Computed values

Rb2WO4 (rubidium tungstate) in C2/m, (001) biaxial strain, ε = +1.5% / DFT (PBEsol) / lattice constant a: 12.96 Å / length of lattice vector b: 6.343 Å / unit cell dimension c: 7.818 Å / mass per unit volume: 4.842 g/cm^3 / mean nearest-neighbour (NN) spacing: 2.075 Å / smallest first-neighbour distance of oxygen: 1.784 Å [expt.: Rb2WO4 (C2/m): a = 12.841, b = 6.285, c = 7.854 Å (powder, diffraction cell quoted from ICSD 24905, on the paper's own axes)]